DFT results

When BaSe (Fm-3m) at ambient pressure is measured, the highest zone-centre phonon is 100 cm⁻¹ (infrared reflection TO mode). We ran PBE on rock-salt BaSe (space group Fm-3m) (at 0.5 GPa) (remark: without LO-TO splitting) and found that its highest-frequency Γ mode without LO–TO splitting is 104 cm-1. When Ti3NbN4 (space group Pm-3m) is calculated with PBEsol (remark: without LO-TO splitting), the highest-frequency Γ mode without LO–TO splitting is 583 cm-1. When ordered TlSe0.125S0.5Te0.375 (space group Cmm2, #35) is calculated with PET-OMat-S (machine-learned potential) (remark: without LO-TO splitting), the highest-frequency Γ mode without LO–TO splitting is 260 cm-1. Experiment gives unstrained SiC (3C (zinc blende), F-43m) a highest zone-centre phonon of 797.5 cm⁻¹ (292 K, FTIR reflectance). When β-SiC (-1.5% uniaxial strain along [110]) is calculated with GFN1-xTB (tight binding) (remark: without LO-TO splitting), the highest-frequency Γ mode without LO–TO splitting is 702 cm-1. We ran PET-MAD-S 1.6 (machine-learned potential) on a sheet of TaSe2 (-1% uniaxial strain in its plane, at right angles to a shortest lattice vector) (remark: without LO-TO splitting) and found that its highest-frequency Γ mode without LO–TO splitting is 262 cm-1. We ran PBEsol on Sr2TiNbO6 (strontium titanium niobium oxide) (space group P4/mmm, #123) (remark: without LO-TO splitting) and found that its highest-frequency Γ mode without LO–TO splitting is 748 cm-1. When ordered Ga2.5Al2.5C3N (space group P3m1, #156) is calculated with PET-OMat-S (machine-learned potential) (remark: without LO-TO splitting), the highest-frequency Γ mode without LO–TO splitting is 790 cm-1. We ran r²SCAN on TaTiSi2 (tantalum titanium silicide) (space group Cmmm, #65) (+1.6% biaxial strain in the (010) plane) (remark: without LO-TO splitting) and found that its highest-frequency Γ mode without LO–TO splitting is 357 cm-1.